Computed values

Crystal; Symmetry; Case; Method; Remark; Highest phonon wavenumber at q = 0 (without LO–TO splitting) [cm^-1]; measured
quaternary Heusler MnCoNiSn; -; +0.5% biaxial strain parallel to (001); hybrid DFT (HSE06); without LO-TO splitting; 229; -
Ti3Mg2; R-3m; ε_biax = -2.4% in the (0001) plane, all other strains zero; EAM (force field); without LO-TO splitting; 358; -
K2MgH3F; Immm; pressurized to 6 GPa; DFT (PBEsol); without LO-TO splitting; 1542; -
phi-AgIn2; I4/mcm; -; HSE12; "doubtful: differences from other cells or methods may come from unequal k-meshes, smearings or other settings; without LO-TO splitting"; 179; -
NaScO2; P63/mmc; -; DFT (PBEsol); without LO-TO splitting; 613; -
PtPd2; I4/mmm; -; DFT (PBEsol); without LO-TO splitting; 204; -
BaAg2Se2; I4/mmm; -; DFT (PBEsol); without LO-TO splitting; 166; -
AuAg4; I4/m; pressurized to 2.5 GPa; DFT (PBEsol); without LO-TO splitting; 167; -
B5N2As3; R3m; at 3 GPa; DFT (r2SCAN); without LO-TO splitting; 1124; -
AuInTe4; C2/m; +3% biaxial strain parallel to (001); DFT (PBEsol); without LO-TO splitting; 148; -
SrRuGa3; I4mm; -; DFT (PBEsol); without LO-TO splitting; 243; -
RbIO3; Pmn21; same cell size and shape as CsIO3; DFT (PBEsol); without LO-TO splitting; 765; -
V2MoRu; P4/mmm; -; PET-OMAD-S (machine-learned potential); without LO-TO splitting; 287; -
NbRu2Cu; Fm-3m; -; hybrid DFT (HSE06); without LO-TO splitting; 201; -
TiIr5P; P4/mmm; on the lattice of TiPt5P; hybrid DFT (HSE06); without LO-TO splitting; 318; -
LiFeBr4; I-4; on the lattice of LiFeCl4; hybrid DFT (HSE06); "doubtful: it relaxed to a cell whose proportions differ from the given one's by over 8%; without LO-TO splitting"; 323; -
V5Cr; P4/mmm; same cell size and shape as Ta5Cr; DFT (PBEsol); "doubtful; without LO-TO splitting"; 158; -
IrPdCuAl; F-43m; -; MACE-MPA-0 (machine-learned potential); without LO-TO splitting; 257; -
Sr2AsCl; R-3m; -; vdW-DF2; without LO-TO splitting; 160; -
SiC; C2/m; -3.6% uniaxial strain along [100], other dimensions held; GFN1-xTB (tight binding); without LO-TO splitting; 925; unstrained SiC (3-layer polytype, F-43m): highest zone-centre phonon 795 cm⁻¹ (Raman)
LaLuCo2Si2; Imma; under uniaxial strain of -2.4% in the [100] direction; DFT (r2SCAN); without LO-TO splitting; 421; -
Pd2Ag2Zn; I4/mmm; -; HISS; without LO-TO splitting; 209; -
TiTaPd2Si2; Amm2; same cell size and shape as TiTaNi2Si2; DFT (PBEsol); without LO-TO splitting; 423; -
TlI; Fm-3m; on the lattice of TlAt; hybrid DFT (HSE06); without LO-TO splitting; 36; unstrained TlI (CsCl type, Pm-3m): zone-centre TO phonon 52 cm⁻¹
Cd4HgS4Te; Imm2; +1% biaxial strain in the (001) plane; PET-OMat-S (machine-learned potential); without LO-TO splitting; 253; -
K2AgF3; Immm; -; PET-MAD-S 1.6 (machine-learned potential); without LO-TO splitting; 251; -
VCo2Zn; P4/mmm; +1.5% shear strain between [110] and [001]; DFT (r2SCAN); without LO-TO splitting; 295; -
thortveitite (Sc2Si2O7); -; under uniaxial strain of +1% in the [001] direction; DFT (r2SCAN); without LO-TO splitting; 1157; -
TiWPtAl3; Amm2; -3% strain along [010], no Poisson relaxation; DFT (PBEsol); without LO-TO splitting; 391; -
wurtzite MgSe; P63mc; +1.5% uniaxial strain along [1-100]; PET-OMat-S+D3(BJ) (machine-learned potential); without LO-TO splitting; 293; -
CaO; -; under uniaxial strain of -0.8% in the [110] direction; DFT (LDA); without LO-TO splitting; 299; unstrained CaO (Fm-3m): highest zone-centre phonon 311 cm⁻¹
ordered BiSI0.75Cl0.25; Cm; same cell size and shape as Bi4Se4I3Cl; rVV10; without LO-TO splitting; 224; -